Calculated properties

ScZrAl (space group I4mm)
functional: HISS
computed E_gap: 0.00 eV

(10-10) Sc3Pt2Sn3 surface (space group P-62m), 12.8 Å film
functional: HSE
computed E_gap: 0.00 eV

Ba2As (space group Fm-3m), (110) surface, 8.2 Å film
functional: vdW-DF2
computed E_gap: 0.00 eV

(001) LaIrGe surface (space group P2_13), 6.5 Å film
functional: HSE
computed E_gap: 0.00 eV
experiment: bulk LaIrGe (tI12 (LaPtSi), I41md): band gap 0 eV (a metal, no gap)

BaMg2AuZn (space group I4mm)
functional: MS1
computed E_gap: 0.00 eV

CdGa4Sb4Te (space group Cm)
functional: HSE
computed E_gap: 0.64 eV
experiment: CdGa4Sb4Te (alloy, F-43m): band gap 0.8 eV (300 K, handbook value)

(110) ZrRh5In4 surface (space group P4/mmm), 6.9 Å film
functional: GGA-PBEsol
computed E_gap: 0.00 eV

AuAg5Zn6 (space group Cmmm), (010) surface, 13.1 Å film
functional: HSE
computed E_gap: 0.00 eV

WHfSiGe3 (space group C2)
functional: DFT-LDA
computed E_gap: 0.00 eV

(101) TaMn5Al4 surface (space group P4/mmm), 11.7 Å film
functional: r²SCAN
computed E_gap: 0.00 eV

TlCl (space group Fm-3m)
functional: HSE
computed E_gap: 3.33 eV
experiment: TlCl (cubic, Pm-3m): band gap 3.2 eV

(010) FePt3Ni4 surface (space group Immm), 5.6 Å film
functional: GGA-PBEsol
computed E_gap: 0.00 eV

Si4CSnGe2 (space group Cm)
functional: r²SCAN
computed E_gap: 0.00 eV

HfZrMoSi2 (space group Cmmm)
functional: HSE
computed E_gap: 0.00 eV

(010) FeBi2F8 surface (space group C2/m), 7.3 Å film
functional: HSE
computed E_gap: 2.95 eV

LiCd2GaTe4 (space group I-42m)
functional: DD-r2SCANH
computed E_gap: 2.42 eV

CsRbBa2AsSb (space group P4mm)
functional: RS-DDH
computed E_gap: 1.36 eV

KLi2LuSb2 (space group P-3m1)
functional: HSEsol
computed E_gap: 1.15 eV

(010) Ba2SrPd surface (space group Immm), 6.1 Å film
functional: HSE
computed E_gap: 0.00 eV

(11-20) Hg2Zn3Te5 surface (space group R3m), 8.8 Å film
functional: HSE
computed E_gap: 1.92 eV

SnGeTe3 (space group P-31m), sheet, 2 layers
functional: DFT-LDA
computed E_gap: 0.00 eV

(001) InGaS2 surface (space group C2/c), 11.9 Å film
functional: r²SCAN
computed E_gap: 1.45 eV

(10-10) ZrRhAs surface (space group P-62m), 22.9 Å film
functional: HSE
computed E_gap: 0.00 eV

(100) BaPd2InGe surface (space group P4/nmm), 4.5 Å film
functional: HSE
computed E_gap: 0.00 eV

(010) Pb3TeO4I2 surface (space group Amm2), 8.6 Å film
functional: HISS+SOC
computed E_gap: 2.08 eV

Rb2Li4Ac2BiSb3 (space group Cm)
functional: HSE
computed E_gap: 1.23 eV

(110) Ca5AuZn4 surface (space group P4/mmm), 5.1 Å film
functional: HSE
computed E_gap: 0.00 eV

(100) MgZn5O6 surface (space group C2/m), 6.4 Å film
functional: HISS
computed E_gap: 3.40 eV

ScSbSeTe2 (space group C2/m)
functional: HSE06+D3
computed E_gap: 1.30 eV

Au2Ga5, (001) film, about 10 Å thick (on the ordered crystal's own axes)
functional: HISS
computed E_gap: 0.00 eV

Li4Tl2Al2Se5S3 (space group P1)
functional: B1WC
computed E_gap: 2.60 eV

WTe2 (space group P-6m2), sheet, 2 layers
functional: LDA+SOC
computed E_gap: 0.71 eV
experiment: WTe2 (1T' monolayer, Pmn21): band gap 0.06 eV (monolayer, film, doped, ARPES)